zinc-blende Si₀.₅Ge₀.₅, substitutional vanadium on the Si site, substitution level 1/27
functional: HSE06 hybrid DFT
calculated widest gap near the Fermi level: 0.889 eV
lab value: Si0.5Ge0.5 (alloy, amorphous): optical gap = 1.45 eV (film, hydrogenated a-Si,Ge:H, about 50 at.% Ge, glow discharge, Tauc plot)

CdZn5S5Se [Cm], neutral S vacancy (site 5 of 5), 36-atom cell
functional: ωB97X
calculated widest gap near the Fermi level: 6.975 eV
calculated gap between filled and empty levels: 6.975 eV

delafossite ScCuO₂ [R3̄m, no. 166], substitutional Li on the Cu site (Li_Cu), substitution level 1/7
functional: HSE06 hybrid DFT
calculated widest gap near the Fermi level: 3.780 eV
calculated gap between filled and empty levels: 3.780 eV
lab value: undoped ScCuO2 (3-layer polytype, R-3m): optical gap = 3.88 eV (powder, UV-vis absorption spectra)

ordered ZnS₀.₂₅Se₀.₇₅ [I4̄2m, no. 121], neutral missing Se atom (v_Se) (site 2 of 2), 32-atom supercell
functional: LAK
calculated widest gap near the Fermi level: 2.350 eV
calculated gap between filled and empty levels: 2.350 eV

(110)-oriented GaSn₂Sb surface [I4̄2d, no. 122], film 9.0 angstroms in thickness
functional: optB88-vdW
work function: 4.3 eV

stannite Cu₂HgGeTe₄
functional: PET-OMat-S (machine-learned potential)
formation energy: -0.1 eV/atom

In5Ga2P5As2 [Cm], neutral As vacancy (next to 3 Ga and 1 In), 42-atom cell
functional: HSE06 hybrid DFT
remark: doubtful
net spin moment of the cell: 0.000 μB
largest spin moment on one atom: 0.000 μB

PtAg4 [I4/m]
functional: HSE06 hybrid DFT
density of states within about 0.4 eV of the Fermi level: 0.231 states/eV per atom